DFT results

compound & space group & system & measured & method & ΔE$_f$ [eV/atom] \\
\hline
CaSn$_4$ & I4/m & - & - & r2SCAN & -0.19 \\
lead bromide (PbBr$_2$) & R$\bar{3}$m & - & PbBr2 (Pnma): formation enthalpy -278.7 kJ/mol, or -0.9628 eV/atom (standard enthalpy quoted from a thermochemical table) & r2SCAN+rVV10 & -1.02 \\
Li3Co2Ge2 & R-3m & no spin & - & r2SCAN & -0.23 \\
PtCdIn & R$\bar{3}$m & - & - & r2SCAN & -0.47 \\
Ti$_2$BeSi & Amm2 & - & - & r2SCAN & -0.54 \\
MgOs2Si & Fm-3m & - & - & PBEsol & 0.00 \\
Sr$_5$Ag$_6$Te$_2$ & R$\bar{3}$m & - & - & PBE & -0.72 \\
stannite-type CuMn$_2$InSe$_4$ & I$\bar{4}$2m & - & - & r2SCAN & -0.74 \\
CoRh$_2$Zn & Pmc2$_1$ & - & - & r2SCAN & -0.21 \\
La$_2$BeO$_4$ & P2$_1$/c & - & - & r2SCAN & -3.46 \\
OsBe2 & Fd-3m & - & - & r2SCAN & -0.29 \\
Zr$_2$TiVSb$_2$ & P$\bar{4}$m2 & - & - & r2SCAN & -0.65 \\
bismuth titanate (Bi$_4$Ti$_3$O$_{12}$) & Cc & - & - & r2SCAN & -2.29 \\
Pd$_2$PtH$_2$ & Pbam & - & - & PBEsol & -0.09 \\
Li$_7$Cu$_4$Si$_4$ & P$\bar{4}$3m & - & - & r2SCAN & -0.23 \\
PtBe$_2$ & Fm$\bar{3}$m & - & - & HSE06 & -0.31 \\